DFT results

We ran r2SCAN on K2GeBr4 (space group C2/m) (-0.5% biaxial strain in the (001) plane) (remark: without LO-TO splitting) and found that its top zone-centre optical mode is 151 cm^-1.
When AuSrAs (space group P6₃/mmc) is calculated with r2SCAN (remark: without LO-TO splitting), the top zone-centre optical mode is 158 cm^-1.
We ran PBEsol on NbRh2Al3 (space group P4/mmm) (remark: without LO-TO splitting) and found that its top zone-centre optical mode is 397 cm^-1.
We ran HSE06 on ScYOSe₂ (space group P4/nmm) (remark: without LO-TO splitting) and found that its top zone-centre optical mode is 534 cm^-1.
We ran PET-OMAD-S (machine-learned potential) on Cd2HgS2Se (space group P1) (remark: without LO-TO splitting) and found that its top zone-centre optical mode is 321 cm^-1.
We ran PET-OMAD-S (machine-learned potential) on ullmannite-type IrSbSe (space group P213) (remark: without LO-TO splitting) and found that its top zone-centre optical mode is 233 cm^-1.
When LiGaSe2 (space group P-4m2) is calculated with PET-MAD-S 1.6+D3(BJ) (machine-learned potential) (remark: without LO-TO splitting), the top zone-centre optical mode is 383 cm^-1.
When Al2SiSe (space group I-42d) is calculated with r2SCAN (remark: without LO-TO splitting), the top zone-centre optical mode is 476 cm^-1.
We ran PBEsol on YSeO3F (space group P21/m) (remark: without LO-TO splitting) and found that its top zone-centre optical mode is 838 cm^-1.
When Sr2SeH2 (space group P-3m1) is calculated with LDA (remark: without LO-TO splitting), the top zone-centre optical mode is 881 cm^-1.
When AuYSrS₃ (space group Cmcm) is calculated with r2SCAN (remark: without LO-TO splitting), the top zone-centre optical mode is 306 cm^-1.
We ran PET-MAD-S 1.6 (machine-learned potential) on CsBiSeTe (space group R3m) (remark: without LO-TO splitting) and found that its top zone-centre optical mode is 138 cm^-1.
When LaHI₂ (space group R3m) is calculated with PBEsol+D3 (remark: without LO-TO splitting), the top zone-centre optical mode is 950 cm^-1.
When AgCuZnGeS4 (space group I-4) is calculated with PET-MAD-S 1.6 (machine-learned potential) (remark: without LO-TO splitting), the top zone-centre optical mode is 349 cm^-1.
We ran PBEsol on AlCuPt₂ (space group Pmmm) (remark: without LO-TO splitting) and found that its top zone-centre optical mode is 298 cm^-1.
When Lu₂Ac₂Te₅S (space group Cm) (-0.8% biaxial strain parallel to (010)) is calculated with PET-MAD-S 1.6 (machine-learned potential) (remark: without LO-TO splitting), the top zone-centre optical mode is 214 cm^-1.
We ran PBEsol on ordered ZnSe₀.₈Te₀.₂ (space group I4̄m2) (+2% biaxial strain parallel to (100)) (remark: without LO-TO splitting) and found that its top zone-centre optical mode is 227 cm^-1.
We ran HSE06 on antifluorite lithium telluride (space group Fm3̄m) (-0.5% biaxial strain parallel to (001)) (remark: without LO-TO splitting) and found that its top zone-centre optical mode is 306 cm^-1.
We ran PBEsol on K2GaF5 (space group P4/mmm) (remark: without LO-TO splitting) and found that its top zone-centre optical mode is 520 cm^-1.
We ran PBEsol on Ga2NAs (space group P3m1) (+1.5% biaxial strain in the (11-20) plane, other dimensions held) (remark: without LO-TO splitting) and found that its top zone-centre optical mode is 585 cm^-1.
When AlB2P2As (space group Imm2) is calculated with r2SCAN (remark: without LO-TO splitting), the top zone-centre optical mode is 713 cm^-1.
When MgPd₂Zr (space group Fm3̄m) is calculated with PET-OMat-S (machine-learned potential) (remark: without LO-TO splitting), the top zone-centre optical mode is 251 cm^-1.
We ran WC on Pd3In (space group Pm-3m) (-0.8% uniaxial strain along [110]) (remark: without LO-TO splitting) and found that its top zone-centre optical mode is 206 cm^-1.
We ran Tersoff (force field) on ordered Si₀.₅Ge₀.₅ (space group R3̄m) (+2% biaxial strain parallel to (112̄0)) (remark: without LO-TO splitting) and found that its top zone-centre optical mode is 496 cm^-1. In experiments on Si0.5Ge0.5 (diamond-type random alloy, Fd-3m), the highest zone-centre phonon is 490 cm⁻¹ (film, 300 K, Raman scattering).